With DFT-PBEsol, we obtain for AlGaN6Y4 [R3] a direction-averaged hole mass mh (harmonic mean) of 0.932 m₀ and an enthalpy of mixing ΔH_mix from the R3 end members Y2AlN3 and Y2GaN3 of 3.908 meV per atom.

With DFT-PBEsol, we obtain for a sheet of PtS2 a unit-cell edge length a of 3.532 Å and a thickness t measured between outermost atomic centres of 2.434 Å.

With PBE+D3(BJ), we obtain for Ga2SeTe [P3m1] a unit-cell edge length a of 3.940 Å and a c-axis lattice parameter of 16.16 Å.

Calculations on a (110) slab of NaCl-type STh (d_slab = 6.0 Å) with DFT-r2SCAN yield a surface energy γ of 1.28 J/m².

As measured, bulk GeO2 (hexagonal, quartz type, P3121) has a band gap of 6.6 eV. Calculations on a (0001) slab of hexagonal GeO2 (d_slab = 5.6 Å) with HSE06@PBE yield a calculated Eg (direct) of 4.012 eV.

Measurements on AsB (F-43m) find a = 4.777 Å. Calculations on cubic AsB [F-43m] with DFT-PBEsol yield a unit-cell edge length a of 4.776 Å.

With DFT-PBE, we obtain for a (110) slab of InLiO [P4/mmm] (d_slab = 10.4 Å) a surface energy γ of 0.45 J/m².

With DFT (LDA), we obtain for a (100) slab of orthorhombic GeNi [Pnma] (d_slab = 10.6 Å) a density of states N(E) averaged over approximately EF ± 0.2 eV of 0.433 states/eV per atom.

With revTPSS, we obtain for Ga6N5P [P3m1] a density of states N(E) averaged over approximately EF ± 0.4 eV of 0.048 states/eV per atom.

With PET-OMat-S (machine-learned potential), we obtain for the (100) surface of TaAsP [C2/m] (15.9 Å film) a surface energy γ of 1.30 J/m².

With MACE-MPA-0 (machine-learned potential), we obtain for a (100) slab of AgTe2Y [P-421m] (d_slab = 10.4 Å) a surface energy γ of 0.39 J/m².

With DFT-PBE, we obtain for a (10-10) slab of In3Ni2 [P-3m1] (d_slab = 3.8 Å) a density of states N(E) averaged over approximately EF ± 0.2 eV of 0.891 states/eV per atom.

With HSE06@PBE, we obtain for GaInSe2 [P63mc] a calculated Eg (direct) of 1.081 eV.

With DFT-PBEsol, we obtain for CrB [Cmcm] a density of states N(E) averaged over approximately EF ± 0.2 eV of 0.665 states/eV per atom and a mean carrier speed at the Fermi energy of 3.416 10⁵ m/s.

Calculations on a (11-20) film of YGa2 (about 13 Å thick, with Si for the outermost Ga) with DFT-r2SCAN yield a density of states N(E) averaged over approximately EF ± 0.2 eV of 0.424 states/eV per atom.

Calculations on the (11-20) surface of MgNiO2 [R-3m] (6.0 Å film) with DFT (LDA) (remark: doubtful: it includes the strain energy of another functional's geometry) yield a surface energy γ of 2.30 J/m².

Calculations on GeHfSi3Ti [C2] with DFT (LDA) yield a density of states N(E) averaged over approximately EF ± 0.4 eV of 0.341 states/eV per atom.

With DFT-PBE, we obtain for the (100) surface of In2GaN3 [I-4m2] (3.4 Å film) a conduction band minimum below the vacuum level of 4.32 eV.

With DFT-r2SCAN, we obtain for a neutral Nb-on-Ti antisite (Nb_Ti) in CNNbTi [R3m] (pure-element reservoirs, 28-atom supercell) a defect formation energy of 1.14 eV.

In the lab, HfSe2 (P-3m1) shows a smallest direct gap of 2.02 eV (1T, reflectivity). With DFT (LDA), we obtain for 1T-HfSe2 [P-3m1] (remark: doubtful: the gap is so narrow that the bands may be crossed or inverted) a calculated Eg (direct) of 1.179 eV.

Calculations on the (010) surface of Si3GeC2 [Cc] (5.0 Å film) with PBE+D3(BJ) (remark: doubtful: it includes the strain energy of another functional's geometry) yield a surface energy γ of 1.69 J/m².

With DFT-PBE, we obtain for the (100) surface of ZrCuSiP [P4/nmm] (7.1 Å film) a vacuum work function of 4.66 eV.

Calculations on a (010) slab of InN4Sc3 [C2/m] (d_slab = 6.5 Å) with DFT-PBE yield a conduction band minimum below the vacuum level of 3.18 eV.

With DFT-r2SCAN, we obtain for Al at the Sn position (Al_Sn) (next to 2 Au and 4 Cu) in AuCu3Sn4 [P2/m] (1 out of 16) (remark: doubtful: it includes the strain energy of another functional's geometry) a substitution energy of -0.15 eV.